Computed values

| crystal | symmetry | method | remark | result | experiment |
|---|---|---|---|---|---|
| 6H-silicon carbide | - | HSE06 | - | theoretical lowest direct bandgap 4.13 eV; density 3.24 g/cm³; energy above the convex hull of competing phases -276 meV atom⁻¹ | density 3.22 g/cm³ (6H, ceramic, 298 K, hot-pressed SiC-N grade, minor sintering additives, about 0.6 wt% O); SiC (3C, F-43m): smallest direct gap 6.0 eV (298 K) |
| GeNb$_2$O$_6$ | Cc | r2SCANh | - | theoretical lowest direct bandgap 2.74 eV; theoretical energy gap including spin-orbit interaction 2.68 eV; density 5.18 g/cm³; energy above the convex hull of competing phases 23 meV atom⁻¹ | - |
| BiCs$_2$Te$_2$I | P$\bar{3}$m1 | HSE06 | - | theoretical lowest direct bandgap 1.81 eV; theoretical energy gap including spin-orbit interaction 0.84 eV | - |
| Al$_3$Lu$_2$C$_3$N | P6$_3$/mmc | HSE06 | - | theoretical lowest direct bandgap 1.82 eV | - |
| SrGa$_2$O$_4$ (strontium gallate) | Pnma | HSE06 | - | theoretical lowest direct bandgap 4.64 eV; theoretical energy gap including spin-orbit interaction 4.64 eV | SrGa2O4 (phase not stated): optical gap 4.7 eV (optical absorption) |
| Ca4GeTe5 | R-3m | r2SCANh | - | theoretical lowest direct bandgap 2.34 eV; theoretical energy gap including spin-orbit interaction 2.11 eV; density 4.60 g/cm³; energy above the convex hull of competing phases 49 meV atom⁻¹ | - |
| NiMgPr$_2$O$_6$ | P31c | r2SCAN | 4f levels left out | theoretical lowest direct bandgap 2.15 eV | - |
| Mg7Si2Bi2 | Fd-3m | HSE06 | - | theoretical lowest direct bandgap 0.30 eV | - |
| GaAuS$_2$ | Fdd2 | r2SCANh | - | theoretical lowest direct bandgap 2.98 eV; density 6.24 g/cm³ | - |
| monazite-type calcium sulfate | - | HSE06 | - | theoretical lowest direct bandgap 8.48 eV | - |
| IrSi3As3 | Cmc21 | r2SCAN | - | theoretical lowest direct bandgap 1.46 eV | IrSi3As3 (Cm): smallest direct gap 1.55 eV (powder, diffuse reflectance) |
| Ta$_4$CaO$_{11}$ | P6$_3$22 | HSE06 | - | theoretical lowest direct bandgap 5.23 eV; density 7.61 g/cm³; energy above the convex hull of competing phases -18 meV atom⁻¹ | band gap 4.4 eV (powder), density 7.6 g/cm³ (X-ray density) |
| In2GaAlSiTe4 | P1 | HSE06 | - | theoretical lowest direct bandgap 1.95 eV | - |
| MgSb2Te2Se2 | R-3m | HSE06 | - | theoretical lowest direct bandgap 0.66 eV | - |
| AgTcO$_4$ (silver pertechnetate) | I4$_1$/amd | HSE06 | - | theoretical lowest direct bandgap 3.15 eV; theoretical energy gap including spin-orbit interaction 3.07 eV | - |
| AgTmPo$_2$ | P$\bar{3}$m1 | HSE06 | 4f levels left out | theoretical lowest direct bandgap 1.48 eV | - |
| MoO$_3$ (molybdenum trioxide) | P6$_3$/m | HSE06 | - | theoretical lowest direct bandgap 4.45 eV; theoretical energy gap including spin-orbit interaction 4.31 eV | MoO3 (Pnma): band gap 2.9 eV; MoO3 (orthorhombic alpha-MoO3, Pnma): smallest direct gap 3.2 eV (nanostructure, diffuse reflectance spectroscopy) |
| NaNbO$_3$ (sodium niobate) | R3c | r2SCANh | - | theoretical lowest direct bandgap 4.19 eV; density 4.58 g/cm³; energy above the convex hull of competing phases -51 meV atom⁻¹ | NaNbO3 (Pbcm): smallest direct gap 4.45 eV (295 K, spectroscopic ellipsometry); NaNbO3 (lueshite, Pbcm): density 4.44 g/cm³ |
| VCuCs$_2$O$_5$ | P2$_1$/m | r2SCANh | - | theoretical lowest direct bandgap 1.64 eV; theoretical energy gap including spin-orbit interaction 1.62 eV; density 4.22 g/cm³; energy above the convex hull of competing phases 74 meV atom⁻¹ | - |
| LiMg4V3O12 | I-42d | HSE06 | - | theoretical lowest direct bandgap 5.12 eV; density 3.36 g/cm³; energy above the convex hull of competing phases 4 meV atom⁻¹ | - |
| BaSrO2 | R-3m | HSE06 | - | theoretical lowest direct bandgap 4.00 eV | - |
| NaW2SbO8 | P-1 | r2SCAN+rVV10 | - | theoretical lowest direct bandgap 3.01 eV | - |
| B$_2$AsP | P$\bar{4}$2c | HSE06 | - | theoretical lowest direct bandgap 1.93 eV; theoretical energy gap including spin-orbit interaction 1.79 eV; density 4.22 g/cm³; energy above the convex hull of competing phases 22 meV atom⁻¹ | - |
| SbOCl$_2$ | Fddd | HSE06+D3 | - | theoretical lowest direct bandgap 2.33 eV; theoretical energy gap including spin-orbit interaction 2.15 eV; density 3.90 g/cm³; energy above the convex hull of competing phases 199 meV atom⁻¹ | - |
| EuBaF$_4$ | I4$_1$/amd | HSE06 | - | theoretical lowest direct bandgap 2.63 eV | - |
| Sn$_{19}$Ge$_4$ | I$\bar{4}$3m | HSE06 | - | theoretical lowest direct bandgap 0.75 eV | - |
| ZrNb3O6 | R-3 | HSE06 | - | theoretical lowest direct bandgap 2.18 eV | - |
| YSiHBrF$_3$ | P2/m | HSE06 | - | theoretical lowest direct bandgap 3.28 eV; theoretical energy gap including spin-orbit interaction 3.28 eV | - |
| LaAgTi2O6 | R32 | r2SCANh | - | theoretical lowest direct bandgap 2.71 eV; theoretical energy gap including spin-orbit interaction 2.58 eV; density 6.29 g/cm³; energy above the convex hull of competing phases 41 meV atom⁻¹ | - |
| Be$_2$AgBTe$_4$ | I$\bar{4}$2m | HSE06 | - | theoretical lowest direct bandgap 2.61 eV | - |
| Al$_3$AgNa$_2$Se$_6$ | C2/c | HSE06 | - | theoretical lowest direct bandgap 2.92 eV | - |
| Zn$_2$CdGe$_3$As$_2$P$_4$ | Fdd2 | HSE06 | - | theoretical lowest direct bandgap 1.54 eV | - |